Simulation summary

zinc-blende SiC was studied in PBE, where its mean atomic volume equals 10.5 Å^3/atom. In the lab, SiC (F-43m) shows a volume of 10.35 Å³/atom (diffraction). Ag2Cr3Se4S2Te [P3, trigonal] was studied in PBEsol, where its average DOS within approximately ±0.4 eV of the Fermi level equals 0.468 states/eV per atom, its spin polarization around the Fermi energy equals 69.26 % and its highest spin moment of any atom equals 0.696 Bohr magnetons. MgZn2S3 [P3m1, trigonal] was studied in SevenNet-l3i5 (machine-learned potential), where its mean atomic volume equals 21.2 Å^3/atom. Within r2SCAN+D3(BJ), a neutral V_S center (site 3 of 4) in Zr3PtS4Te4 [Pm, monoclinic] (24-atom supercell) is found to have an average outward breathing displacement of the defect's nearest neighbours of 0.045 Å and a max. displacement of host atoms of 0.070 Å. CdAuP3 [C2/m] was studied in revPBE, where its average DOS within approximately ±0.4 eV of the Fermi level equals 0.239 states/eV per atom. The (001) surface of CsGaS2-mC16 [C2/c] (16.6 Å film) was studied in PBEsol+D3 (remark: doubtful: it includes the strain energy of another functional's geometry), where its surface energy γ equals 0.55 J/m^2. A Ga_Si center (site 2 of 2) in alpha-Si3N4 [P31c, trigonal] (1 out of 12) was studied in PBEsol (remark: doubtful), where its cell spin magnetic moment equals 0.498 Bohr magnetons and its highest spin moment of any atom equals 0.080 Bohr magnetons. Within PBE0@PBE, a sheet of Bi5SbTe9 [Cm, monoclinic] (number of layers: 1) is found to have an ionization energy of 5.85 eV. A (0001) film of MgSnO3 (~10 Å thick, outermost Mg replaced by Zn) was studied in PBE, where its conduction band minimum below the vacuum level equals 4.43 eV. Within vdW-DF, a (111) slab of Ru2P [Fm-3m, cubic] (6.3 Å thick layer) is found to have a work function φ of 4.33 eV. Zn substituting for Ga (next to 1 As and 3 Sb) in InGa2SbAs2 [P3m1] (1 in 8) was studied in LDA, where its average DOS within approximately ±0.4 eV of the Fermi level equals 0.116 states/eV per atom. MoSeTe [Pmn21, orthorhombic] was studied in PET-MAD-S 1.6+D3(BJ) (machine-learned potential), where its mean atomic volume equals 24.0 Å^3/atom. TiWSi4 [F222, orthorhombic] was studied in PBEsol, where its mean atomic volume equals 13.5 Å^3/atom. Within SCAN, CaF2 [Fm-3m] is found to have a calculated lowest direct bandgap of 7.929 eV. In experiments on it, the smallest direct gap is 12.1 eV (far-UV reflectance). GdB12 [Fm-3m, cubic] was studied in PBEsol, where its magnetization M equals 0.53 μB per atom. Within PET-OMAD-S (machine-learned potential), In2GaAlN4 [Pm] is found to have an energy of mixing ΔE_mix (reference states: Ga3AlN4 and In3AlN4, both in space group Pm) of -2.231 meV/atom.